Simulation summary

## monoclinic Al5Ga2InSe6Te2 (#6)
r2SCAN+D3(BJ) results
remark: doubtful
effective mass of electrons: 0.39 m0

## trigonal Nb3S4 (#164)
r2SCAN+D3(BJ) results
a-axis length: 3.286 angstrom
lattice parameter c: 12.67 angstrom
density: 5.705 g/cm^3
average nearest-neighbor distance: 2.482 angstrom
average layer-to-layer distance: 12.67 angstrom

## tetragonal Al5Ba2InMn2 (#139)
PET-OMat-S (machine-learned potential) results
bulk elastic modulus: 59 GPa

## triclinic Ge3SSeTe (#1), neutral sulfur-site vacancy (site 1 of 2), 36-atom host supercell, chemical potentials taken from the elemental phases
DFT (r2SCAN) results
defect formation enthalpy ΔHf: 1.9 eV

## tetragonal CuY3Zn2 (#123)
DFT (r2SCAN) results
a-axis length: 3.518 angstrom
lattice parameter c: 10.67 angstrom
density: 5.797 g/cm^3
average nearest-neighbor distance: 3.041 angstrom
shortest nearest-neighbor distance: 3.021 angstrom

## Al5P2As2Sb (Cm), (010) surface, 6.0 Å film
DFT (r2SCAN) results
specific surface energy: 0.9 J/m²

## monoclinic GaNaTe2 (#12)
OFR2 results
calculated Eg: 0.0 eV

## tetragonal Au2Ge2Sr (#129), (110) face, 6.7-Å-thick slab
DFT (PBEsol) results
electronic density of states near the Fermi level (within about 0.2 eV): 0.573 states/eV per atom

## inverse Heusler CoGeMn2, iron at the germanium position, 1 out of 8
DFT (PBEsol) results
remark: doubtful
energy of substitution: 0.9 eV

## tetragonal Te4Ti5 (#87), zirconium at the titanium position (7-fold site), 1 out of 15
HSE12 results
electronic density of states near the Fermi level (within about 0.4 eV): 0.520 states/eV per atom

## cubic AuBa2P (#225), (110) face, 13.8-Å-thick slab
DFT-LDA results
E_vac − E_CBM: 2.9 eV

## tetragonal InTe (#140), (101) face, 10.8-Å-thick slab
DFT (PBEsol) results
specific surface energy: 0.4 J/m²

## trigonal Cl6CsInMn (#149), (11-20) face, 6.5-Å-thick slab
vdW-DF2 results
ionization energy: 6.5 eV

## orthorhombic ordered Sr0.5Ca0.5Ga (#38), (010) face, 6.2-Å-thick slab
DFT (r2SCAN) results
electron work function: 2.9 eV

## cubic CdLuNi4 (#216), neutral nickel-on-cadmium antisite defect, 24-atom host supercell
BEEF-vdW results
electronic density of states near the Fermi level (within about 0.4 eV): 1.098 states/eV per atom

## hexagonal CHfNbS (#187)
DFT (PBEsol) results
calculated Eg: 0.0 eV

## CsAg3Se2 (C2/m), (100) surface, 7.6 Å film
sX-LDA results
E_vac − E_CBM: 3.2 eV

## orthorhombic O7TaY3 (#63), strontium at the yttrium position (8-fold site), 1 out of 12
DFT (PBEsol) results
remark: doubtful: the cell's symmetry or starting geometry may have kept it from a lower structure
energy of substitution: 3.7 eV

## cubic La6Pd13Zn4 (#229), indium at the palladium position (6-fold site), 1 out of 26
DFT (PBEsol) results
energy of substitution: 1.7 eV

## laitakarite (Bi4Se3), indium at the bismuth position (6-fold site), 1 out of 16
r2SCAN+D3(BJ) results
energy of substitution: -0.4 eV

## tetragonal GaLaRh (#129), germanium at the gallium position, 1 out of 8
PET-OMAD-S (machine-learned potential) results
energy of substitution: -0.4 eV

## β-OPb
rev-vdW-DF2 results
effective mass of electrons: 0.33 m0

## Cd2ZnSe3 (Imm2), (010) surface, 6.3 Å film
DFT-LDA results
calculated Eg: 1.4 eV
expt.: bulk Cd2ZnSe3 (alloy, P63mc): band gap 1.99 eV (295 K, photoluminescence)

## tetragonal Co3IrMoNi3 (#115), neutral molybdenum-site vacancy, 32-atom host supercell, chemical potentials taken from the elemental phases
DFT (PBEsol) results
defect formation enthalpy ΔHf: 1.9 eV

## monoclinic IrSeSn (#14)
DFT (r2SCAN) results
E_f: -0.5 eV atom⁻¹

## trigonal AuPt2Sr6 (#162), (11-20) face, 3.7-Å-thick slab
DFT (PBEsol) results
specific surface energy: 0.7 J/m²

## cubic MgPdZnZr (#216), (110) face, 9.2-Å-thick slab
DFT (PBEsol) results
specific surface energy: 1.6 J/m²

## tetragonal AcClO (#129)
r2SCAN-L results
calculated largest Eg near the Fermi energy: 4.489 eV
calculated E_gap (HOMO-LUMO): 4.489 eV

## monoclinic Ba3Sn4Zn2 (#12)
PET-OMAD-S (machine-learned potential) results
E_f: -0.6 eV atom⁻¹

## Mg5Zn (P-6m2), (11-20) surface, 6.3 Å film
DFT (PBEsol) results
electron work function: 3.4 eV

## tetragonal GeO8Zr3 (#121), titanium at the zirconium position (8-fold site), 1 out of 12
DFT (r2SCAN) results
a-axis length: 5.003 angstrom
lattice parameter c: 10.40 angstrom
mean dopant–neighbour distance over the 8 closest atoms: 2.133 angstrom
lattice volume change on a per-atom basis: -1.356 %

## tetragonal ordered In0.6Ga0.4P (#119)
hybrid DFT (HSE06) results
calculated minimum direct band gap: 1.761 eV